Compound & Symmetry & Case & Method & Remark & Result & observed \\
\hline
HfZr2 & P6/mmm & (10-11) surface, 10.0 Å film & MGGAC & - & work function 4.00 eV & - \\
CdHg6Te7 & Cm & selenium-on-tellurium substitution (site 6 of 7), 1 in 21 & HSE06 hybrid DFT & - & calculated gap between filled and empty levels 0.025 eV & - \\
Bi3SbV4O16 & P2 & - & HSE06 hybrid DFT & - & energy of formation -1.98 eV/atom & - \\
Sr2AuCu & P21/m & - & r2SCAN meta-GGA & - & lattice constant a 6.181 Å; lattice constant b 4.516 Å; lattice constant c 8.799 Å & - \\
ZrS2 & R-3m & sheet, 4 layers & r2SCAN+D3(BJ)-ATM & - & ionization energy 6.74 eV & ZrS2 (P-3m1): ionisation energy 6.9 eV (single crystal, (001) face, photoemission threshold) \\
PdGeBi & C2/m & (100) surface, 17.5 Å film & r2SCAN meta-GGA & - & work function 4.24 eV & - \\
SrTiIr & P4/nmm & (100) surface, 8.6 Å film & PET-OMAD-S (machine-learned potential) & - & surface energy 1.11 J/m2 & - \\
TiMoSiGe & Pmm2 & bismuth-on-germanium substitution, 1 in 8 & HSE06 hybrid DFT & - & substitution energy 1.65 eV & - \\
Y3Pd3Ag2 & P63/mcm & (10-11) surface, 4.4 Å film & DFT (PBEsol) & - & mean distance to the nearest neighbour 2.721 Å; distance between the film's outermost nuclei 3.305 Å; shortest distance between two atoms 2.663 Å & - \\
HfMoSb4 & Cm & (010) surface, 9.0 Å film & vdW-DF3-opt1 & doubtful: it includes the strain energy of another functional's geometry & surface energy 1.37 J/m2 & - \\
Rb4Zn2PbSn & Amm2 & neutral tin-site vacancy, 32-atom cell, from the pure elements & DFT (PBEsol) & doubtful & defect formation energy 1.78 eV & - \\
cubic spinel CdIn2O4 & - & copper-on-indium substitution, 1 in 8 & TASK & - & net spin moment of the cell 2 μB; largest spin moment on one atom 0.929 μB & - \\
SrHN & I4mm & (110) surface, 10.6 Å film & HSE06 hybrid DFT & - & calculated band gap 1.88 eV & - \\
KLiS & P63/mmc & bromine-on-sulfur substitution, 1 in 8 & r2SCAN meta-GGA & - & calculated widest gap near the Fermi level 2.853 eV; calculated gap between filled and empty levels 0.000 eV & - \\
NaSr2Ta3O9 & P-3m1 & neutral oxygen-site vacancy (5-fold site), 30-atom cell & r2SCAN+D3(BJ) & - & density of states within about 0.4 eV of the Fermi level 0.268 states/eV per atom & - \\
TiAlNb2C4 & C2/m & (010) surface, 4.6 Å film & HSE12s & doubtful: it includes the strain energy of another functional's geometry & surface energy 3.72 J/m2 & - \\
FeIr6Ga5 & C2/m & - & r2SCAN meta-GGA & - & lattice constant a 7.388 Å; lattice constant b 12.83 Å; lattice constant c 4.273 Å & - \\
KSnH & Ama2 & - & SCAN & - & calculated smallest direct gap 0.642 eV & - \\
SrPtAl2 & R-3m & (11-20) surface, 6.5 Å film & HSE06 hybrid DFT & doubtful & density of states within about 0.2 eV of the Fermi level 0.638 states/eV per atom & - \\
Fe3Ni & R-3m & (0001) surface, 5.7 Å film & DFT (PBEsol) & - & surface energy 2.85 J/m2 & - \\
AuPO4 & C2/c & - & DFT (PBEsol) & doubtful & lattice constant b 6.031 Å & - \\
V3Mo2Cr4 & P-3m1 & (10-10) surface, 3.6 Å film & N12 & doubtful: it includes the strain energy of another functional's geometry & surface energy 3.32 J/m2 & - \\
FrLiZnPo2 & I-4m2 & - & HSE06 hybrid DFT & - & lattice constant a 4.631 Å; lattice constant c 16.29 Å & - \\
TiTaO4 & P21/c & - & r2SCAN meta-GGA & - & net moment 0.17 μB/atom & - \\